Computed values

In₂AlGaSe₆ (space group Cm, No. 8); HSE06@PBE; calculated smallest direct gap 1.355 eV
GeSi₃ (space group R3m, No. 160); DFT-PBE; calculated smallest direct gap 1.034 eV
TiSiC₂ (space group P3m1, No. 156); WC; calculated smallest direct gap 1.088 eV
MgPbZn2Te4 (space group P-4m2), on the lattice of MgCdZn2Te4; PBE+D3(BJ); calculated smallest direct gap 1.400 eV
CsH2AsO4 (space group P21/m), +0.5% uniaxial strain along [100]; DFT-PBE; calculated smallest direct gap 3.879 eV
SnS₂ (space group P6₂22, No. 180); GLLB-SC; calculated smallest direct gap 2.093 eV [expt.: SnS2 (CdI2 type, P-3m1): smallest direct gap = 2.88 eV (single crystal, forbidden direct transitions, optical absorption)]
Pb₂ZrSnSe₆ (space group Cm, No. 8); rSCAN; calculated smallest direct gap 1.185 eV
RbF (space group Fm3̄m, No. 225); rSCAN; calculated smallest direct gap 6.838 eV [expt.: band gap = 10.3 eV (NaCl structure)]
HfSnS₂Se₂ (space group P3m1, No. 156), P = 4 GPa; DFT (LDA); calculated smallest direct gap 1.074 eV
HfSnS₄ (space group P3m1, No. 156); GW (G₀W₀@LDA); calculated smallest direct gap 2.659 eV
WSeTe (space group P6̄m2, No. 187); GW (G₀W₀@PBE); calculated smallest direct gap 0.997 eV
ScIn₂AlO₆ (space group R3, No. 146), +1% [0001] uniaxial strain; DFT-PBEsol; calculated smallest direct gap 2.602 eV
NaNbO₃ (space group R3m, No. 160), +6.75% shear, axes [11̄00] and [112̄0]; GW (G₀W₀@PBE) (remark: doubtful: the cells may differ in a second way, such as a distortion that only some of them made, so their differences needn't come from the stated change); calculated smallest direct gap 4.397 eV [expt.: unstrained NaNbO3 (Pbcm): smallest direct gap = 4.45 eV (295 K, spectroscopic ellipsometry)]
CdPbSSe (space group R3m, No. 160), biaxially strained by +0.8% in the (0001) plane; hybrid DFT (HSE06); calculated smallest direct gap 1.376 eV
ScInSiGeO₇ (space group P1, No. 1), biaxially strained by -2.4% in the (001) plane; r2SCANh; calculated smallest direct gap 4.998 eV
Pb₃Ti₂O₇ (space group I4/mmm, No. 139); DFT-PBE; calculated smallest direct gap 1.857 eV